Computed values

formula & space group & case & theory & remark & volume [Å³ per atom] & experimental value \\
\hline
moganite (SiO2) & C2/c & +1.5% biaxial strain in the (010) plane & non-SCC DFTB (tight binding) & - & 13 & unstrained SiO2 (C2/c): volume 12.67 Å³/atom (298 K, diffraction) \\
Na2V2Br5Cl & Amm2 & - & HSE06 & not the ground state; doubtful: two programs disagree under PBEsol & 31 & - \\
ordered CuAl$_{0.5}$Ga$_{0.5}$S$_{2}$ & I-4 & - & PET-OMat-S (machine-learned potential) & - & 19 & - \\
ZnCd3Te4 & R3m & - & PBEsol & - & 33 & - \\
Pt$_{4}$SrO$_{8}$ & R-3m & - & HSE06 & - & 16 & - \\
AlBN$_{2}$ & R3m & - & SevenNet-l3i5 (machine-learned potential) & - & 8 & - \\
Mn$_{2}$YGeSi & I4mm & - & HSE06 & doubtful & 18 & - \\
AgCu$_{3}$Ba$_{2}$O$_{4}$ & C2/m & under 3 GPa pressure & HSE06 & - & 16 & - \\
ordered Ge$_{0.875}$Sn$_{0.125}$ & Cm & - & r²SCAN & - & 24 & - \\
ordered CaIn$_{0.5}$Ga$_{0.5}$N & P4mm & under 3 GPa pressure & PBEsol & - & 16 & - \\
CoSbTe & P2$_{1}$3 & - & PBEsol & - & 20 & - \\
SnBePbTe$_{3}$ & Imm2 & - & PBEsol & - & 28 & - \\
InAg$_{2}$Ti & F-43m & - & LDA & - & 17 & - \\
Zr4InAl & P-6m2 & - & PBEsol & - & 21 & - \\
Sn$_{2}$AuNi & P-3m1 & - & PBEsol & - & 19 & - \\
Ta$_{3}$C$_{2}$Si & P6$_{3}$/mmc & - & r²SCAN & - & 13 & - \\
ordered Cs$_{0.25}$Li$_{0.75}$Cl & Cmmm & - & r2SCAN+D3(BJ) & - & 23 & - \\
Pd$_{2}$NbHf$_{3}$ & P4mm & - & r²SCAN & - & 19 & - \\
SnCSi$_{6}$ & P-42m & - & rSCAN & - & 19 & - \\
FeScBa$_{2}$O$_{6}$ & Fm-3m & - & PBEsol & not the ground state & 12 & - \\
CdSe & Fm-3m & -1% biaxial strain parallel to (001) & optB88-vdW & - & 23 & unstrained CdSe (P63mc): volume 28.05 Å³/atom (diffraction) \\
AlAsO4 & I-4 & +2% biaxial strain in the (001) plane & CHGNet 0.3.0 (machine-learned potential) & - & 17 & unstrained AlAsO4 (P3121): volume 13.61 Å³/atom (173 K, diffraction) \\
MnFe2Co3 & P4/mmm & - & MEAM (force field) & - & 12 & - \\
CdCu$_{2}$SiSeTe$_{3}$ & Cm & - & r²SCAN & - & 27 & - \\
OsTaP & P-62m & - & PET-MAD-S 1.6 (machine-learned potential) & - & 14 & - \\
Al$_{2}$PdCuZr$_{2}$ & C2/m & - & EAM (force field) & - & 17 & - \\
TaNbCuAl$_3$ & #160 & - & vdW-DF3-opt2 & - & 15 & - \\
Sb$_{2}$Se$_{2}$Te & R3m & - & optB88-vdW & - & 30 & volume 28.79 Å³/atom (diffraction) \\
A15 Cr$_{3}$Ge & - & -3% biaxial strain parallel to (111) & HSE06 & - & 11 & - \\
SrCa3Ge2O8 & Pm & - & r2SCAN+rVV10 & - & 12 & - \\
Zn$_{3}$Pb$_{2}$S$_{2}$Se$_{3}$ & R3m & - & r²SCAN & - & 27 & - \\
Ti2PtPd & Cmmm & - & EAM (force field) & - & 16 & - \\